First-principles data

Calculations on Zr<sub>4</sub>C<sub>3</sub>P (P6<sub>3</sub>/mmc) with DFT-PBEsol yield a density of states N(E) averaged over approximately E<sub>F</sub> ± 0.4 eV of 0.235 states/eV per atom.
Calculations on the (0001) surface of Bi3Se3O (P63/m) (6.0 Å film) with DFT-r2SCAN yield a mean nearest-neighbor separation of 2.470 Å, a vertical distance between the film's topmost and bottommost nuclei of 2.961 Å and a minimum interatomic distance of 2.214 Å.
With DFT-PBEsol, we obtain for the (110) surface of ScHfN2 (P4/mmm) (9.0 Å film) a density of states N(E) averaged over approximately E<sub>F</sub> ± 0.2 eV of 0.190 states/eV per atom.
Calculations on CaNiSi<sub>3</sub> (I4mm) with PET-OMat-S (machine-learned potential) yield a K<sub>0</sub> of 94 GPa.
Calculations on BaMnWO6 (P312) with LDA+U yield a net magnetization of 0.33 μB per atom.
Experiment gives HoPdBi (F-43m) a = 6.61 Å (half-Heusler, MgAgAs-type, powder, X-ray diffraction). With DFT-PBEsol, we obtain for half-Heusler HoPdBi an a-axis lattice constant of 6.650 Å.
With DFT-r2SCAN, we obtain for a (110) slab of La<sub>4</sub>HfAs<sub>5</sub> (I4) (13.3 Å thick) a vacuum work function of 2.63 eV.
Calculations on Mo<sub>12</sub>SnPb<sub>3</sub> (Fm-3) with PET-OMat-S (machine-learned potential) yield a formation energy of 0.37 eV per atom.
Calculations on Sc<sub>3</sub>Ir<sub>2</sub>Co (Cmmm) with DFT-PBEsol yield a lowest q = 0 optical phonon frequency ν<sub>opt</sub> (minus sign if imaginary) of 96.26 cm-1.
Calculations on Pb<sub>6</sub>S<sub>2</sub>Te<sub>3</sub>Se (Cm) with DFT-PBEsol yield a mean atomic volume of 29.8 Å³ per atom.
Calculations on a substitutional Cd impurity at the In site (CdIn) (site 1 of 2) in In<sub>2</sub>GaAlAs<sub>4</sub> (P3m1) (1/8 substitution) with PET-OMAD-S (machine-learned potential) yield an energy of substitution of 0.62 eV.
As measured, TiCo2Al (Fm-3m) has an ordered moment of 0.35 μB (for Co). Calculations on Heusler TiCo<sub>2</sub>Al with DFT-PBEsol yield a density of states N(E) averaged over approximately E<sub>F</sub> ± 0.4 eV of 0.589 states/eV per atom, a spin polarisation near the Fermi level of 36.13 %, a largest on-site spin moment of 0.547 μB, a magnetocrystalline anisotropy per atom (positive favours an easy axis over an easy plane) of 0.000 meV atom⁻¹, a magneto-crystalline anisotropy energy (MAE) per volume (positive values favour an easy axis) of 0.000 MJ/m³ and an orbital contribution to the magnetic moment of the most magnetic element of 0.013 μB.
Calculations on a (0001) slab of PuCl<sub>3</sub> (P6<sub>3</sub>/m) (4.2 Å thick) with DFT-r2SCAN (remark: doubtful) yield a density of states N(E) averaged over approximately E<sub>F</sub> ± 0.2 eV of 1.260 states/eV per atom and a spin polarisation near the Fermi level of 100 %.
Calculations on Se substituting for Te in Y10In3Te3 (P-62m) (1 in 6) with DFT-r2SCAN yield an energy of substitution of -0.30 eV.
Calculations on a substitutional Al impurity at the Ti site (AlTi) in delta′-Ti<sub>2</sub>N (I4<sub>1</sub>/amd) (x_Al = 12.5%) with DFT (LDA) yield a density of states N(E) averaged over approximately E<sub>F</sub> ± 0.4 eV of 0.507 states/eV per atom.
With DFT-r2SCAN, we obtain for a substitutional vanadium impurity at the Cd site in CdSiP<sub>2</sub> (I-42d) (1/10 substitution) an a-axis lattice constant of 5.686 Å, a cell parameter along the c axis of 10.43 Å, a mean dopant-site bond length (CN = 4) of 2.447 Å and a relative change in volume per atom of -0.753 %.
Calculations on a (100) slab of Rh<sub>2</sub>PtIn (I4/mmm) (6.0 Å thick) with r²SCAN+SOC yield a vacuum work function of 4.88 eV.
Calculations on a substitutional Ga impurity at the Ir site (GaIr) (13-fold site) in Ir<sub>3</sub>Si (I4/mcm) (1/24 substitution) with DFT-r2SCAN yield an a-axis lattice constant of 5.259 Å, a cell parameter along the c axis of 7.984 Å, a mean dopant-site bond length (CN = 13) of 2.734 Å and a relative change in volume per atom of 0.080 %.
With HSEsol, we obtain for the (100) surface of Li2BaSiTe4 (I-42m) (15.0 Å film) a calculated bandgap energy of 1.74 eV.
With PET-OMat-S (machine-learned potential), we obtain for a substitutional Ni impurity at the Co site (NiCo) in HfCo<sub>2</sub> (Fd-3m) (1/16 substitution) an energy of substitution of -0.11 eV.
Calculations on Ti<sub>5</sub>Zn<sub>2</sub>Al (I4/mmm) with DFT-PBEsol yield a formation energy of -0.25 eV per atom.
Calculations on Ir<sub>2</sub>PbGe (Pmc2<sub>1</sub>) with DFT-r2SCAN yield a mean nearest-neighbour (NN) distance of lead for a coordination number of 6 of 2.733 Å.
Calculations on Ge substituting for Ni in NiTa2O6 (P42/mnm) (1 in 4) with DFT-r2SCAN yield a net magnetic moment of the simulation cell (spin only) of 6 μB and a largest on-site spin moment of 1.695 μB.
Calculations on a substitutional C impurity at the S site (CS) (4-fold site) in Bi<sub>2</sub>OS<sub>2</sub> (P4/nmm) (x_C = 25%) with r²SCAN+D3(BJ) (remark: doubtful: the moment doesn't fit the electron count, so bands are partly filled on this k-mesh) yield a net magnetic moment of the simulation cell (spin only) of 1.611 μB and a largest on-site spin moment of 0.988 μB.
With DFT-HSE06, we obtain for the (110) surface of YScCu2 (P4/mmm) (9.4 Å film) a calculated bandgap energy of 0.00 eV.
Calculations on Sn<sub>3</sub>Pb<sub>5</sub>S<sub>2</sub>Se<sub>4</sub>Te<sub>2</sub> (I4/mmm) with DFT-HSE06 (remark: doubtful: it includes the strain energy of another functional's geometry) yield an E<sub>mix</sub> (ref. Sn<sub>4</sub>SSe<sub>2</sub>Te and Pb<sub>4</sub>SSe<sub>2</sub>Te, both P4/mmm) of 8.745 meV atom⁻¹.
With r²SCAN+SOC, we obtain for a neutral Zn-on-Au antisite defect (ZnAu) (4-fold site) in Ba<sub>2</sub>Au<sub>3</sub>Zn<sub>4</sub>Sn (C222) (pure-element reservoirs, 30-atom supercell) (remark: doubtful: it includes the strain energy of another functional's geometry) a formation enthalpy of 0.59 eV.
Calculations on a substitutional S impurity at the Se site (SSe) in Sn<sub>3</sub>SeTe<sub>2</sub> (P-3m1) (1/4 substitution) with DFT-PBEsol (remark: doubtful) yield an energy of substitution of 0.06 eV.
With HISS, we obtain for a substitutional Sn impurity at the Tl site (SnTl) (10-fold site) in Sr<sub>5</sub>Tl<sub>3</sub> (Fmmm) (1/12 substitution) a density of states N(E) averaged over approximately E<sub>F</sub> ± 0.4 eV of 0.763 states/eV per atom.
Calculations on In4GaP4As (Imm2) with DFT-HSE06 (remark: doubtful: it includes the strain energy of another functional's geometry) yield a formation energy of -0.35 eV per atom.
With DFT (LDA), we obtain for an ultrathin sheet of SbS<sub>2</sub> (C2/m) (1 monolayer) an IP of 5.55 eV.
With DFT-HSE06, we obtain for a (110) slab of Fr<sub>3</sub>IrF<sub>6</sub> (Fm-3m) (6.8 Å thick) a mean nearest-neighbor separation of 2.289 Å, a vertical distance between the film's topmost and bottommost nuclei of 5.163 Å and a minimum interatomic distance of 1.993 Å.